{"compound": "MoCaSr2O6", "space_group": "Fm-3m, #225", "system": "pressurized to 2 GPa", "method": "PBE", "theoretical band gap E_g [eV]": 2.10, "experiment": "MoCaSr2O6 (P21/c) at ambient pressure: band gap = 2.7 eV (powder, diffuse reflectance)"}
{"compound": "BiSnSbTe4", "system": "two-dimensional crystal", "method": "PBE", "theoretical band gap E_g [eV]": 0.71}
{"compound": "tetragonal HfO2", "system": "ε_biax = -1% in the (001) plane", "method": "SCAN", "theoretical band gap E_g [eV]": 5.31, "experiment": "HfO2 (phase not stated): band gap = 6.0 eV (gate oxide)"}
{"compound": "MoWSe4", "space_group": "P-6m2, #187", "method": "GW (G0W0 from PBEsol)", "theoretical band gap E_g [eV]": 1.15, "experiment": "Mo0.5W0.5Se2 (monolayer, P63/mmc): optical gap = 1.57 eV (monolayer, 300 K, photoluminescence)"}
{"compound": "ZnCd2Te3", "space_group": "P3m1, #156", "method": "HSE06@PBE", "theoretical band gap E_g [eV]": 1.28}
{"compound": "CaAl2ZrO6", "space_group": "R32", "method": "HSE06", "theoretical band gap E_g [eV]": 5.23}
{"compound": "Zr2TiO6", "space_group": "P-3m1", "method": "HSEsol", "theoretical band gap E_g [eV]": 3.46}
{"compound": "cubic TiPbO3", "space_group": "Pm-3m, #221", "method": "HSE06", "theoretical band gap E_g [eV]": 2.74}
{"compound": "Zr2NCl", "space_group": "P-6m2", "system": "-1.2% biaxial strain in the (0001) plane", "method": "RPBE", "theoretical band gap E_g [eV]": 0.00}
{"compound": "TaYLa2O7", "space_group": "Cmmm, #65", "system": "pressurized to 10 GPa", "method": "HSE06@PBE", "theoretical band gap E_g [eV]": 4.58}
{"compound": "Cu2LiP2", "space_group": "I4/mmm, #139", "system": "-1.2% uniaxial deformation along [001]", "method": "LDA", "theoretical band gap E_g [eV]": 0.00}
{"compound": "NiFeB2", "space_group": "Pmn21, #31", "system": "ε_biax = +1% in the (001) plane", "method": "LDA", "theoretical band gap E_g [eV]": 0.00}
{"compound": "HfSiO4", "space_group": "Cmmm, #65", "method": "PBE0@PBE", "theoretical band gap E_g [eV]": 4.54, "experiment": "HfSiO4 (amorphous): band gap = 6.0 eV"}
{"compound": "Al2Ga4N3P3", "space_group": "Cm, #8", "system": "ε_biax = -1.5% in the (100) plane", "method": "PBEsol", "theoretical band gap E_g [eV]": 0.00}
{"compound": "BiSbS3", "space_group": "Cm, #8", "method": "HSE06", "theoretical band gap E_g [eV]": 1.16}
{"compound": "1T-SnSe2", "space_group": "P-3m1, #164", "method": "PBE+D3(BJ)", "theoretical band gap E_g [eV]": 0.35, "experiment": "band gap = 1.03 eV (CdI2 type, single crystal, 77 K, indirect, forbidden transitions, phonon energy ignored, optical absorption edge)"}
{"compound": "BaSrTi2O6", "space_group": "P4/mmm", "system": "on the lattice of BaSrHf2O6", "method": "LDA", "theoretical band gap E_g [eV]": 1.50, "experiment": "Ba0.5Sr0.5TiO3 (alloy, Pm-3m): optical gap = 3.2 eV (film, spin-coated at 8000 rpm on Si(100), annealed 850 C, reflectance Tauc plot)"}
{"compound": "GeBi2Te4", "system": "two-dimensional crystal, biaxially strained in plane by -1%", "method": "PBEsol", "theoretical band gap E_g [eV]": 0.49}
{"compound": "ScYO3", "space_group": "P3m1, #156", "system": "pressurized to 4.5 GPa", "method": "LDA", "theoretical band gap E_g [eV]": 3.61, "experiment": "ScYO3 (amorphous): band gap = 6.0 eV (film)"}
{"compound": "In2SeS", "system": "two-dimensional crystal", "method": "optB88-vdW", "theoretical band gap E_g [eV]": 1.75}
{"compound": "cubic SnSrO3", "space_group": "Pm-3m, #221", "system": "pressurized to 2.5 GPa", "method": "GW (G0W0 from PBE)", "theoretical band gap E_g [eV]": 3.14, "experiment": "SnSrO3 (Pnma) at ambient pressure: band gap = 3.93 eV"}
{"compound": "wurtzite ZnSe", "space_group": "P63mc", "system": "at 2 GPa", "method": "GLLB-SC", "theoretical band gap E_g [eV]": 2.48, "experiment": "ZnSe (wurtzite, P63mc) at ambient pressure: band gap = 2.83 eV (300 K)"}
{"compound": "B1 ScN", "method": "HSE06", "theoretical band gap E_g [eV]": 0.92, "experiment": "band gap = 0.9 eV"}
{"compound": "CrMg2B6", "space_group": "P6/mmm, #191", "method": "r2SCAN", "theoretical band gap E_g [eV]": 0.00}
{"compound": "MnCaSe2", "space_group": "I41/amd, #141", "method": "PW91", "theoretical band gap E_g [eV]": 0.90}
{"compound": "NbTaLiNaO6", "space_group": "R3, #146", "method": "PBE0@PBE", "theoretical band gap E_g [eV]": 5.84}
{"compound": "Al2AsSb", "space_group": "R3m, #160", "method": "PBE0", "theoretical band gap E_g [eV]": 1.72}
{"compound": "Sb2SeTe2", "system": "two-dimensional crystal, uniaxially strained by +3% along a shortest lattice vector", "method": "r2SCAN", "theoretical band gap E_g [eV]": 0.62}
{"compound": "Zr2NbGaH6", "space_group": "Amm2, #38", "system": "pressurized to 1.5 GPa", "method": "rVV10", "theoretical band gap E_g [eV]": 0.00}
{"compound": "NiCo2RuSi8", "space_group": "Cm, #8", "method": "PBEsol", "theoretical band gap E_g [eV]": 0.00}
{"compound": "Al3YN4", "space_group": "Pm, #6", "method": "HSE06@PBE", "theoretical band gap E_g [eV]": 3.41}
{"compound": "In2Sc3N5", "space_group": "I4/mmm, #139", "method": "LDA", "theoretical band gap E_g [eV]": 0.33}